First-principles data

- Th2Ni17 (space group #166): r2SCAN meta-GGA formation energy per atom -0.21 eV/atom
- La2MgAl2 (space group Cmmm): r2SCAN meta-GGA formation energy per atom -0.33 eV/atom
- Cd4Br3Cl5 (space group R3m): HSEsol formation energy per atom -1.16 eV/atom
- LiNiFe4O8 (space group #160): r²SCAN+U formation energy per atom -1.59 eV/atom
- HeZnTe (space group #216): HSEsol formation energy per atom -0.24 eV/atom
- YNi2Zn7 (space group #191): r2SCAN meta-GGA formation energy per atom -0.27 eV/atom
- K3PaSe4 (space group #63): r²SCAN+rVV10 formation energy per atom -1.48 eV/atom
- Rb5Fe3Cl12 (space group #42): r²SCAN+U+rVV10 formation energy per atom -1.72 eV/atom
- Na2MoO4 (disodium molybdate) (space group #7): r2SCAN meta-GGA formation energy per atom -2.17 eV/atom; vs experiment: Na2MoO4 (Fd-3m): formation enthalpy = -1469 kJ/mol (298 K, Barin's thermochemical tables)
- Zn2Fe(CN)6 (space group #162): r2SCAN meta-GGA formation energy per atom 0.14 eV/atom; vs experiment: Zn2Fe(CN)6 (phase not stated): formation enthalpy = 49.4 kcal/mol (298 K)
- CaLaTi2O6 (space group #155): r2SCAN meta-GGA formation energy per atom -3.50 eV/atom
- Ca3Fe2O6 (space group #139): r2SCAN meta-GGA formation energy per atom -2.54 eV/atom
- Ge(NH3)Br2 (space group P21/m): r²SCAN+D4 formation energy per atom -0.54 eV/atom
- Hf9Ni4Ge (space group #194): r2SCAN meta-GGA formation energy per atom -0.21 eV/atom
- Cs2AuBi (space group P-3m1): r²SCAN+rVV10 formation energy per atom -0.39 eV/atom
- Fe2O3 (diiron trioxide) (space group #15): r²SCAN+U+rVV10 formation energy per atom -1.66 eV/atom; vs experiment: Fe2O3 (R-3c): formation enthalpy = -823 kJ/mol (298 K)